Simulation summary

Mg2V2O7 in C2/m, -1.5% (100) biaxial strain, out-of-plane dimension fixed by PBEsol => εs 50.4 [lab value: unstrained Mg2V2O7 (P-1): static permittivity 10.5 (polycrystal, microwave dielectric measurement)]
InGaAl2N4 in Pmm2 by GAM => εs 10.6
YScCu2O2S2 in P4mm by PBEsol (remark: doubtful: two programs disagree under PBEsol) => εs 30.9
FrAgCu2Se2 in C2/m, -2% (010) biaxial strain by PBEsol => εs 7.5
tetragonal SrHfO3, +0.75% (110) biaxial strain by r2SCAN => εs 36.0 [lab value: unstrained SrHfO3 (Pnma): static permittivity 28 (single crystal)]
Li4AgCl5 in R3m, constrained to the Li4AgBr5 lattice by PBEsol => εs 7.1
cubic CaZrF6, +1.6% (001) biaxial strain by PBEsol => εs 6.0
AlB4N5 in I-4m2, -1.5% (001) biaxial strain by PBEsol => εs 8.5
YInO3 in Pna2_1, constrained to the BiInO3 lattice by r2SCAN => εs 22.7 [lab value: unstrained YInO3 (P63cm): static permittivity 10 (295 K, impedance spectroscopy)]
CsLi2SeCl in I4mm by PBEsol => εs 8.6
KLi2SbSe4 in I-42m by PBEsol (remark: doubtful) => εs 9.0
K2InBiCl6 in R3 by PBEsol => εs 15.0